DFT results

Crystal	Space group	Case	Theory	Remark	Highest phonon wavenumber at q = 0 (without LO–TO splitting) [cm^-1]	expt.
O$_6$SnSrTi$_2$	P4/mmm	-	SevenNet-l3i5 (machine-learned potential)	without LO-TO splitting	684	-
RuNi3Si4	R3	-	SevenNet-0 (machine-learned potential)	without LO-TO splitting	340	-
SSe$_2$Sn$_3$	P-3m1	at a pressure of 1.5 GPa	MACE-MPA-0 (machine-learned potential)	without LO-TO splitting	205	-
AsMo	I4$_1$md	-	PET-MAD-S 1.6 (machine-learned potential)	without LO-TO splitting	269	-
B2 RuTi	-	+1.2% isotropic strain within the (111) plane	MACE-MPA-0 (machine-learned potential)	without LO-TO splitting	212	-
LuSi	Cmcm	-	r²SCAN	doubtful; without LO-TO splitting	364	-
ordered Na$_2$S$_{0.5}$Se$_{0.5}$	P4/mmm	-1% isotropic strain within the (001) plane	PET-MAD-S 1.6 (machine-learned potential)	without LO-TO splitting	241	-
HSi	P-3m1	-1% isotropic strain within the (0001) plane	PET-MAD-S 1.6+D3(BJ) (machine-learned potential)	without LO-TO splitting	2194	-
tetragonal perovskite BaO$_3$Ti	-	uniaxial [100] strain of -2%	SevenNet-l3i5 (machine-learned potential)	without LO-TO splitting	581	unstrained BaO3Ti (P4mm): highest zone-centre phonon 515 cm⁻¹ (single crystal, Raman)
Pb2CGe	R3m	-	PET-OMat-S (machine-learned potential)	without LO-TO splitting	440	-
ordered Hg$_{0.5}$Cd$_{0.5}$Se$_{0.5}$Te$_{0.5}$	Amm2	-	PET-OMat-S (machine-learned potential)	without LO-TO splitting	147	-
HfSSe	C2/m	shear strain of +2.25% between the [010] and [001] directions	optB88-vdW	without LO-TO splitting	307	-
ordered Sn$_{0.5}$Ge$_{0.5}$O$_2$	Cmmm	shear strain of +5.4% between the [001] and [010] directions	rigid-ion Morse (force field)	without LO-TO splitting	921	-
Al$_3$Rh	Pm-3m	uniaxial [111] strain of +1%	PET-OMat-S (machine-learned potential)	without LO-TO splitting	358	-
cubic perovskite BaMoO3	Pm-3m	-	GGA-PBEsol	without LO-TO splitting	561	-
rutile O$_2$Ti	-	+2.25% biaxial strain in (001), no Poisson relaxation	GGA-PBE	without LO-TO splitting	720	unstrained O2Ti (rutile, P42/mnm): highest zone-centre phonon 826 cm⁻¹ (single crystal, B2g mode)
InRbTe$_2$	I4/mcm	-	PET-MAD-S 1.6 (machine-learned potential)	without LO-TO splitting	185	-
MnSe	P63/mmc	-	MACE-MPA-0 (machine-learned potential)	without LO-TO splitting	172	-
Ti2NBr	P-6m2	-	PET-OMat-S (machine-learned potential)	without LO-TO splitting	426	-
ordered BaHf$_{0.5}$Zr$_{0.5}$O$_3$	P4/mmm	uniaxial [110] strain of -0.5%	GGA-PBEsol	without LO-TO splitting	732	-
fluorite-type CoSi2	Fm-3m	-	optB88-vdW	without LO-TO splitting	316	-
ScInN2	Pmn21	+2.4% uniaxial strain along [001]	GGA-PBEsol	without LO-TO splitting	619	-
Cd$_2$RuSc	Fm-3m	-	SevenNet-0 (machine-learned potential)	without LO-TO splitting	175	-
zincblende GaN	F-43m	[111] axis strained by +1.5%, remaining dimensions unchanged	MACE-MPA-0 (machine-learned potential)	without LO-TO splitting	490	unstrained GaN (F-43m): highest zone-centre phonon 552 cm⁻¹
ordered In$_{0.5}$Al$_{0.5}$As$_{0.25}$Sb$_{0.75}$	Pmm2	+0.8% isotropic strain within the (100) plane	GGA-PBEsol	without LO-TO splitting	320	-
ordered Sn$_{0.25}$Ge$_{0.5}$Si$_{0.25}$O$_2$	C2	-	PET-OMat-S (machine-learned potential)	without LO-TO splitting	1018	-
cubic perovskite caesium cadmium fluoride	Pm-3m, #221	-	r²SCAN	without LO-TO splitting	375	-
Bi	P4/nmm	at a pressure of 3 GPa	GGA-PBE	without LO-TO splitting	74	Bi (phase not stated) at ambient pressure: highest zone-centre phonon 97 cm⁻¹ (single crystal, A1g mode, Raman spectroscopy)
B$_4$W	Immm	+1.5% isotropic strain within the (001) plane	GGA-PBEsol	without LO-TO splitting	863	-
As$_2$In$_6$PSb$_3$	P31m	-	GGA-PBE	without LO-TO splitting	282	-
ZrAs	Fm-3m	-	PW91	without LO-TO splitting	222	-
C$_5$Hf$_2$Si$_3$	P3m1	-	PET-OMAD-S+D3(BJ) (machine-learned potential)	without LO-TO splitting	894	-